Computed values

1. Sn2GeSi [Pmm2, #25]: PET-OMat-S (machine-learned potential) volume 28.8 Å³/atom
2. ScInS2 [R3m]: PET-OMAD-S (machine-learned potential) volume 21.5 Å³/atom
3. SrGa4O7 [C2/c]: r²SCAN+D3(BJ)-ATM volume 14.1 Å³/atom; vs experimental value: volume = 14.11 Å³/atom (diffraction)
4. Mg2Zn3S4Te [R3m]: GGA-PBEsol volume 22.2 Å³/atom
5. K2Pt3Se4 [Fmmm, #69]: r²SCAN volume 26.4 Å³/atom
6. Ta3S2 [I4/mmm, #139]: rVV10 (remark: doubtful: two programs disagree under rVV10) volume 18.1 Å³/atom; vs experimental value: Ta3S2 (Aem2): volume = 18.05 Å³/atom (diffraction)
7. NbNiCuAl [P6_3mc, #186]: HSE volume 13.8 Å³/atom
8. CdPt2In [Pmm2, #25]: r²SCAN volume 17.4 Å³/atom